Simulation summary

When Cu₆Pb (R3̄m, no. 166) is calculated with PET-MAD-S 1.6 (machine-learned potential) (remark: without LO-TO splitting), the highest zone-center phonon is 217 cm⁻¹. When CoPtPd6Si8 (Pm) is calculated with MACE-MPA-0 (machine-learned potential) (remark: without LO-TO splitting), the highest zone-center phonon is 352 cm⁻¹. We ran PET-OMat-S+D3(BJ) (machine-learned potential) on KHBr₂ (R3̄m, no. 166) (remark: without LO-TO splitting) and found that its highest zone-center phonon is 937 cm⁻¹. We ran SevenNet-0 (machine-learned potential) on BaSb₂O₆ (C2/c, no. 15) (remark: without LO-TO splitting) and found that its highest zone-center phonon is 662 cm⁻¹. We ran SevenNet-l3i5 (machine-learned potential) on Mo2WIn3O12 (C2/m) (remark: without LO-TO splitting) and found that its highest zone-center phonon is 762 cm⁻¹. We ran rVV10 on C₄HClN₂S₂ (P2₁/c, no. 14) (remark: without LO-TO splitting) and found that its highest zone-center phonon is 3081 cm⁻¹. We ran SevenNet-0+D3(BJ) (machine-learned potential) on SiGeO4 (Cmmm) (remark: without LO-TO splitting) and found that its highest zone-center phonon is 893 cm⁻¹. We ran PBEsol on Pt₃Cu₃Ga₂ (Pmmm, no. 47) (remark: without LO-TO splitting) and found that its highest zone-center phonon is 219 cm⁻¹. When ZrNb₂C₂ (Immm, no. 71) is calculated with PET-MAD-S 1.6 (machine-learned potential) (remark: without LO-TO splitting), the highest zone-center phonon is 599 cm⁻¹. We ran PBEsol on Y₃Co₂Zn (P4/mmm, no. 123) (remark: without LO-TO splitting) and found that its highest zone-center phonon is 200 cm⁻¹. When CaLi₄P₂ (Cmmm, no. 65) is calculated with PET-MAD-S 1.6 (machine-learned potential) (remark: without LO-TO splitting), the highest zone-center phonon is 411 cm⁻¹. We ran MACE-MPA-0 (machine-learned potential) on Sn₄C₂AsSe (P6̄m2, no. 187) (remark: without LO-TO splitting) and found that its highest zone-center phonon is 204 cm⁻¹. When Ba₃SSe₂ (P3̄m1, no. 164) is calculated with PBEsol (remark: without LO-TO splitting), the highest zone-center phonon is 204 cm⁻¹. When α-cristobalite GeO₂ is calculated with PBEsol (remark: without LO-TO splitting), the highest zone-center phonon is 908 cm⁻¹. When GeO2 (rutile-type, P42/mnm) is measured, the highest zone-centre phonon is 873 cm⁻¹ (300 K, micro-Raman spectroscopy). When PbZn₂O₃ (Immm, no. 71) is calculated with HSEsol (remark: without LO-TO splitting), the highest zone-center phonon is 564 cm⁻¹. When SnZnSSe (P63mc) is calculated with MACE-MPA-0 (machine-learned potential) (remark: without LO-TO splitting), the highest zone-center phonon is 274 cm⁻¹. We ran PBEsol on Ga₂NSb (P3m1, no. 156) (P = 10 GPa) (remark: without LO-TO splitting) and found that its highest zone-center phonon is 606 cm⁻¹. We ran r²SCAN+D3(BJ) on C₂₀H₂₀F₆O₄PS₁₂ (P1̄, no. 2) (remark: without LO-TO splitting) and found that its highest zone-center phonon is 3167 cm⁻¹. We ran PBEsol on Sc₂InSbO₆ (R3, no. 146) (remark: without LO-TO splitting) and found that its highest zone-center phonon is 646 cm⁻¹. We ran Stillinger-Weber (force field) on CdZn7S7Se (P3m1) (remark: without LO-TO splitting) and found that its highest zone-center phonon is 465 cm⁻¹. When Tl₂NiCl₅ (I4mm, no. 107) is calculated with HISS (remark: without LO-TO splitting), the highest zone-center phonon is 383 cm⁻¹. We ran HSE06 on PuSn (Fm3̄m, no. 225) (remark: not the ground state; doubtful; without LO-TO splitting) and found that its highest zone-center phonon is 129 cm⁻¹. We ran MACE-MPA-0 (machine-learned potential) on LuCuO₂ (R3̄m, no. 166) (remark: without LO-TO splitting) and found that its highest zone-center phonon is 624 cm⁻¹. We ran PBEsol on Ba₂Pt₃HgSn₄ (P4̄m2, no. 115) (remark: without LO-TO splitting) and found that its highest zone-center phonon is 176 cm⁻¹.